DFT results

DFT-PBEsol run on Rh-Ni compound Rh3Ni7 (space group C2/m, no. 12), +1% biaxial strain in the (100) plane finished: a = 12.83 angstrom, b-axis lattice constant = 3.614 angstrom, lattice parameter c = 5.110 angstrom, crystal density = 10.30 g/cm^3, nearest-neighbor distance averaged over all atoms = 2.495 angstrom, minimum distance from Rh to its nearest neighbors = 2.497 angstrom
DD-r2SCANH run on O6SrTeZr (space group P312, no. 149) finished: calculated energy band gap = 6.0 eV
BLYP run on calcium silver selenide (CaAgSe2) (space group P4/mmm, no. 123) finished: electronic DOS in a window of about ±0.2 eV centered on the Fermi energy = 0.388 states/eV per atom, mean Fermi speed = 5.940 10⁵ m/s
DFT-r2SCAN run on AlB2-type tantalum diboride, on the lattice of MoB2 finished: elastic tensor component C13 = 273.0 GPa, elastic tensor component C33 = 470.1 GPa, elastic tensor component C44 = 245.8 GPa, νH = 0.251, longitudinal sound speed in the polycrystalline material = 7.217 km/s, transverse elastic wave velocity in the polycrystal = 4.162 km/s
rigid-ion Morse (force field) run on K2NiF4-type strontium orthostannate (space group I4/mmm, no. 139), -1% uniaxial strain along [110] finished: elastic strain energy = 0.776 meV atom⁻¹, σ (uniaxial, tension positive) = -1.665 GPa
MACE-MPA-0 (machine-learned potential) run on Mo-Pd compound MoPd4 (space group I4/m, no. 87) (remark: without LO-TO splitting) finished: highest-frequency Γ mode without LO–TO splitting = 184 cm^-1
MS1 run on Nb-V compound Nb3V (space group Cmcm, no. 63) finished: electronic DOS in a window of about ±0.2 eV centered on the Fermi energy = 1.448 states/eV per atom
DFT-r2SCAN run on CdP2 (space group Pna21), +2% biaxial strain in the (100) plane, other dimensions held finished: calculated direct band gap = 1.765 eV; vs lab value: unstrained CdP2 (P43212): band gap = 2.02 eV (single crystal, 293 K)
DFT-PBEsol run on iron nickel arsenide (FeNi5As) (space group P4/mmm, no. 123), at 2.5 GPa finished: V/N = 12 Å³ per atom
r2SCAN+D3(BJ) run on C2H8N2 (space group P21/c, no. 14), at 3 GPa finished: calculated energy band gap = 5.1 eV
DFT-PBEsol run on tantalum arsenide (space group I41md, no. 109), +5.4% shear strain between [110] and [001] finished: elastic strain energy = 14.01 meV atom⁻¹, shear stress component = 5.124 GPa
DFT (LDA) run on FGeSr (space group R-3m, no. 166) finished: me* = 0.08 m₀